DFT results

Hf2GeSiO8 (I-4) by MACE-MPA-0 (machine-learned potential) (remark: without LO-TO splitting) → highest zone-center phonon frequency 805 cm-1
rutile germanium(IV) oxide, +0.75% (110) biaxial strain by MACE-MPA-0 (machine-learned potential) (remark: without LO-TO splitting) → highest zone-center phonon frequency 763 cm-1; vs experiment: unstrained GeO2 (rutile, P42/mnm): highest zone-centre phonon 870 cm⁻¹ (single crystal, nonpolarized backscattering Raman)
Hf3IrSi4 (Pm, monoclinic) by PET-OMat-S (machine-learned potential) (remark: without LO-TO splitting) → highest zone-center phonon frequency 412 cm-1
MnCoTe2 (P-3m1) by PET-OMat-S (machine-learned potential) (remark: without LO-TO splitting) → highest zone-center phonon frequency 174 cm-1
dicesium oxide (R-3m, rhombohedral) by GGA-PBE (remark: without LO-TO splitting) → highest zone-center phonon frequency 272 cm-1
ordered Si0.5Ge0.5 (P3m1, trigonal), +1% (0001) biaxial strain by GGA-PBEsol (remark: without LO-TO splitting) → highest zone-center phonon frequency 472 cm-1; vs experiment: Si0.5Ge0.5 (diamond-type random alloy, Fd-3m): highest zone-centre phonon 490 cm⁻¹ (film, 300 K, Raman scattering)
ordered Ga0.5Al0.5N (Pmc2_1, orthorhombic), -1% axial strain in the [010] direction by GGA-PBEsol (remark: without LO-TO splitting) → highest zone-center phonon frequency 717 cm-1
half-Heusler lithium zinc nitride by DFT-LDA (remark: without LO-TO splitting) → highest zone-center phonon frequency 496 cm-1